crystal, space group, case, lab value, theory, remark, result
Cu3Sn, P63/mmc, -1% biaxial strain in the (0001) plane, "unstrained Cu3Sn (Cmcm): band gap = 0 eV (metallic, no gap)", r2SCAN, -, theoretical band gap 0.00 eV
BaCuZn3, I4mm, -, -, r2SCAN, -, "density of states within about 0.2 eV of the Fermi level 0.570 states/eV per atom; Drude plasma energy (mean over directions) 5.081 eV; Drude plasma energy (in the basal plane) 5.503 eV; Drude plasma energy (along c) 4.109 eV; resistivity times mean free path, ρλ (in the basal plane) 10.83 10⁻¹⁶ Ω m²; resistivity times mean free path, ρλ (along c) 18.73 10⁻¹⁶ Ω m²"
BaGa₂Sb, "P4mm, tetragonal", -, -, PBEsol, -, elastic constant C13 28.43 GPa; elastic constant C33 61.40 GPa; elastic constant C44 24.16 GPa; Drude plasma energy (mean over directions) 3.020 eV; Drude plasma energy (in the basal plane) 3.620 eV; Drude plasma energy (along c) 1.073 eV
Ba₂SrCaCd, "P4/mmm, tetragonal", -, -, r2SCAN, -, "resistivity times mean free path, ρλ (along c) 25.37 10⁻¹⁶ Ω m²"
wurtzite InAs, "P6₃mc, hexagonal", -1.6% uniaxial strain along [0001], "InAs (wurtzite, P63mc): band gap = 0.48 eV (nanostructure, 10 K, polarized photocurrent spectroscopy)", SCAN0, -, theoretical smallest direct gap 1.419 eV
InGa3P3Sb, R3m, -, -, PET-OMAD-S (machine-learned potential), -, shear modulus (Hill average) 33.12 GPa; Young's modulus (Hill average) 84.99 GPa; elastic constant C11 112.8 GPa; elastic constant C12 42.18 GPa; elastic constant C13 37.05 GPa; elastic constant C33 130.3 GPa
HfRh₂Fe, "P4/mmm, tetragonal", -, -, PBEsol+SOC, not the ground state, net moment 0.90 μB/atom
SnGe₇C₂, "I4̄m2, tetragonal", -1% biaxial strain in the (100) plane, -, LDA, -, volume 18.1 Å³/atom